Calculations on AgCuIn$_8$Ni$_2$ (P422) with MACE-MPA-0 (machine-learned potential) yield a ΔH$_f$ of -0.1 eV atom⁻¹.

Calculations on BaGe$_3$Pt (I4mm) with PET-OMAD-S (machine-learned potential) yield a ΔH$_f$ of -0.7 eV atom⁻¹.

With HSE06, we obtain for Ni$_2$RhSc$_3$Sn$_3$ (P-62m) (remark: doubtful: it includes the strain energy of another functional's geometry) a ΔH$_f$ of -0.8 eV atom⁻¹.

Calculations on I$_6$K$_2$Sn (P2$_1$/c) with MACE-MPA-0 (machine-learned potential) yield a ΔH$_f$ of -1.0 eV atom⁻¹.

Calculations on La3YLu4O12 (Pm) with PBEsol yield a ΔH$_f$ of -3.6 eV atom⁻¹.

With MS1, we obtain for CaAuInGa (Cmc21) (remark: doubtful: it includes the strain energy of another functional's geometry) a ΔH$_f$ of -0.6 eV atom⁻¹.

Calculations on Nb6CP2 (C2/m) with r²SCAN yield a ΔH$_f$ of -0.8 eV atom⁻¹.

With MACE-MPA-0 (machine-learned potential), we obtain for AuCu$_2$Zn (I-4m2) a ΔH$_f$ of -0.1 eV atom⁻¹.

Calculations on Cd2Mg5ZnTe8 (Amm2) with PET-OMat-S (machine-learned potential) yield a ΔH$_f$ of -0.7 eV atom⁻¹.

Calculations on AgGaHg$_2$S$_2$Se$_2$ (Fmm2) with r²SCAN yield a ΔH$_f$ of -0.4 eV atom⁻¹.

Calculations on In$_3$La$_3$NiPt$_2$ (P-62m) with OFR2 (remark: doubtful: it includes the strain energy of another functional's geometry) yield a ΔH$_f$ of -0.9 eV atom⁻¹.

Calculations on LaNi2SbN (Cmcm) with r2SCAN+rVV10 yield a ΔH$_f$ of -0.8 eV atom⁻¹.

Calculations on a nanosheet of Ag$_2$Br$_6$Mo (R-3) (1 layer) with r²SCAN (remark: doubtful: it includes the strain energy of another functional's geometry) yield a ΔH$_f$ of -0.7 eV atom⁻¹.

With r2SCAN-L, we obtain for In$_2$S$_2$SeSi (P-1) (remark: doubtful: it includes the strain energy of another functional's geometry) a ΔH$_f$ of -0.5 eV atom⁻¹.

With r²SCAN, we obtain for Br$_3$CsPb (Cmcm) a ΔH$_f$ of -1.6 eV atom⁻¹.

With rev-vdW-DF2, we obtain for D024 Pd$_3$Zr (P6$_3$/mmc) (remark: doubtful: it includes the strain energy of another functional's geometry) a ΔH$_f$ of -0.8 eV atom⁻¹. Experiment gives it a formation enthalpy of -338 kJ/mol.